- monoclinic copper germanium sulfide: HSE06+D3 calculated smallest direct gap 1.51 eV, density 4.59 g cm⁻³, formation energy with respect to competing phases -30 meV/atom [observed: band gap 1.59 eV (exciton photoluminescence), density 4.36 g/cm³]